| compound | space group | case | method | remark | result | experiment |
|---|---|---|---|---|---|---|
| trigonal Al2Zr4CN | #164 | Ti-for-Zr substitution (Ti_Zr) (next to 3 N), 1 in every 16 substituted | DFT-PBE | - | mean density of states in a window of roughly ±0.4 eV centred on E_F 0.385 states/eV per atom | - |
| Al | Fm-3m | (001) surface, 10.0 Å film | DFT (LDA) | - | mean density of states in a window of roughly ±0.2 eV centred on E_F 0.472 states/eV per atom | - |
| wurtzite boron phosphide | - | (10-10) surface, d_slab = 11.0 Å | DFT-PBE | doubtful: it includes the strain energy of another functional's geometry | specific surface energy 1.52 J/m2 | - |
| trigonal ordered Ta0.75Nb0.25Cr2 | #156 | - | MACE-MPA-0 (machine-learned potential) | - | transverse elastic wave velocity in the polycrystal 2.696 km/s; elastic Debye temperature θ_D 374.1 K | - |
| rhombohedral chromium trichloride | #148 | 2D sheet, 2 layers thick | vdW-DF-cx | - | magnetization M 0.75 μB/atom | - |
| hexagonal ordered Ta0.25Nb0.75N | #187 | neutral Nb vacancy (V_Nb) (site 2 of 2), calculated in a cell of 32 atoms | optB88-vdW | - | mean density of states in a window of roughly ±0.4 eV centred on E_F 0.260 states/eV per atom | - |
| monoclinic Ti2ZrHfSi8 | #8 | Ta-for-Ti substitution (Ta_Ti), 1 in every 4 substituted | DFT-r2SCAN | - | a 7.196 angstrom; lattice parameter b 7.227 angstrom; length of lattice vector c 7.330 angstrom; average bond length at the dopant site (10 nearest neighbors) 2.699 angstrom; relative variation of the volume per atom 0.412 % | - |
| CsCl-type cesium hydride | - | (110) surface, d_slab = 10.9 Å | DFT-PBE | - | VBM depth below vacuum 2.87 eV | - |
| tetragonal ZrHfSi2O8 | #119 | In-for-Si substitution (In_Si) (site 2 of 2), 1 in every 6 substituted | DFT-r2SCAN | doubtful: the moment doesn't fit the electron count, so bands are partly filled on this k-mesh | net spin magnetization integrated over the cell 0.644 Bohr magnetons; largest local magnetic moment (spin contribution) 0.095 Bohr magnetons | - |
| alpha-germanium monosulfide | - | 2D sheet, number of layers: 1 | DFT (LDA) | - | VBM depth below vacuum 5.14 eV | GeS (orthorhombic layered, Pnma): ionisation energy = 5.74 eV (XPS) |
| monoclinic Ni7Pt5FeMn3 | #3 | - | DFT-PBEsol | - | magnetization M 1.16 μB/atom | - |
| HfZrN2 | P-6m2 | - | PET-OMAD-S (machine-learned potential) | - | bulk modulus B_0 236 GPa | - |